ReNi (space group P-6m2); DFT (PBE); density: 15.56 g/cm³; E$_{coh}$: 6.24 eV atom⁻¹; D(E$_{F}$): 1.06 per eV per atom
MnPtO4 (space group Cmmm); r2SCAN meta-GGA; net magnetization: 0.00 μ_B/atom
LaSbTe (space group P4/nmm); r2SCAN+rVV10; cell volume per atom: 31.1 A^3/atom
Cu$_{3}$CrI$_{4}$Br$_{2}$ (space group P1); r2SCAN+rVV10; cell volume per atom: 27.4 A^3/atom
CoI2 (space group I-42d); r2SCAN+rVV10; E$_{form}$: -0.26 eV atom⁻¹ [expt.: CoI2 (hexagonal, P-3m1): formation enthalpy -85.8 kJ/mol (298 K)]
MnTcO$_{3}$ (space group Pnma); r2SCAN+U+rVV10; cell volume per atom: 10.7 A^3/atom
Sc$_{2}$Cu (space group I4/mmm); DFT (PBE); net magnetization: 0.13 μ_B/atom
KNbO$_{3}$ (space group P4mm); r2SCANh; E$_{form}$: -2.78 eV atom⁻¹ [expt.: KNbO3 (orthorhombic perovskite, Amm2): formation enthalpy -1336 kJ/mol, or -2.769 eV/atom (powder, 298 K, oxide melt solution calorimetry with thermochemical cycle)]
GaSbO$_{4}$ (space group I4$_{1}$md); r2SCAN+rVV10; net magnetization: 0.00 μ_B/atom
rhombohedral YOF (space group R-3m); HSE06+D3; calculated smallest valence-to-conduction band separation at the same k-point: 6.69 eV; density: 5.36 g/cm³; energy relative to competing phases: -29 meV per atom [expt.: band gap 7.2 eV (powder), density 5.23 g/cm³ (rhombohedral, powder, X-ray density, X-ray diffraction)]
Th$_{7}$B$_{2}$C$_{3}$ (space group P2/m); r2SCAN meta-GGA; E$_{form}$: -0.34 eV atom⁻¹
NaBa$_{2}$VO$_{5}$ (space group I4cm); r2SCAN meta-GGA; E$_{form}$: -2.72 eV atom⁻¹
MgCu4In (space group F-43m); DFT (PBE); net magnetization: 0.00 μ_B/atom
CaMg$_{2}$Bi$_{2}$ (space group P-3m1); r2SCANh; calculated E$_{gap}$: 1.49 eV
RbMo2Br7 (space group C2); r2SCAN+rVV10; E$_{form}$: -0.99 eV atom⁻¹
CdPtF$_{6}$ (space group R-3); HSE06 hybrid DFT; calculated E$_{gap}$: 4.53 eV